Simulation summary

## LiHZnP2O7 (P-1)
DFT-PBE results
volume: 11 Å³/atom

## Ba3Cr4O9 (R-3)
PBE+U results
volume: 13 Å³/atom

## Cu3PSb (Pmm2)
DFT-PBEsol results
volume: 16 Å³/atom

## CdF2 (P42/mnm)
PBE+U results
volume: 16 Å³/atom
experimental value: CdF2 (Fm-3m): volume = 13.03 Å³/atom (diffraction)

## Sn3ZnO4 (Pmm2)
PBE+D3(BJ) results
volume: 17 Å³/atom

## ordered Ba0.5Sr0.5CuO2 (Amm2)
MACE-MPA-0 (machine-learned potential) results
volume: 16 Å³/atom

## phosphorus tribromide (PBr3) (P63)
r²SCAN+D3(BJ) results
volume: 33 Å³/atom

## Sr2ZrSnO6 (Amm2)
DFT-PBEsol results
volume: 14 Å³/atom

## BaCdSb2 (I4/mmm)
DFT-PBEsol results
volume: 32 Å³/atom

## CoPtNi3Al3 (Pm)
SevenNet-0 (machine-learned potential) results
volume: 12 Å³/atom

## diantimony tetroxide (SbO2) (Fm-3m), at a pressure of 16 GPa
LAK results
volume: 11 Å³/atom
experimental value: SbO2 (Pna21) at ambient pressure: volume = 12.81 Å³/atom (diffraction)

## AuIn (Fm-3m)
PET-OMat-S (machine-learned potential) results
volume: 24 Å³/atom

## NaBiF2Br2 (P4mm), +1% biaxial strain in the (001) plane
DFT-PBEsol results
volume: 19 Å³/atom

## ordered Pt2Ge0.5Si0.5 (P-6m2)
DFT-PBE results
volume: 16 Å³/atom

## In2Si2O7 (C2/m), +1.5% biaxial strain in the (100) plane
DFT-PBE results
volume: 13 Å³/atom
experimental value: unstrained In2Si2O7 (C2/m): volume = 11.89 Å³/atom (300 K, diffraction)

## GaAl6P7 (Cm)
MACE-MPA-0+D3(BJ) (machine-learned potential) results
volume: 20 Å³/atom

## Co2NiSi6 (Immm)
MACE-MPA-0 (machine-learned potential) results
volume: 13 Å³/atom

## Mg2V3FeO8 (C2/m)
PBE+U results
volume: 11 Å³/atom

## silicon-III, at a pressure of 1.5 GPa
EDIP (force field) results
volume: 18 Å³/atom
experimental value: Si (Ia-3) at ambient pressure: volume = 18.26 Å³/atom (diffraction)

## BaNCSCl (P21/m)
PET-OMat-S+D3(BJ) (machine-learned potential) results
volume: 23 Å³/atom
experimental value: volume = 23.32 Å³/atom (diffraction)

## Ag2PtNi (P3m1)
DFT-PBE results
volume: 16 Å³/atom

## RuPt (P-6m2), -1.5% biaxial strain parallel to (11-20)
optB88-vdW results
volume: 15 Å³/atom

## SnSi2 (P3m1)
DFT (r2SCAN) results
volume: 25 Å³/atom

## ordered CoGe0.5Si0.5 (P21/m)
SevenNet-0 (machine-learned potential) results
volume: 12 Å³/atom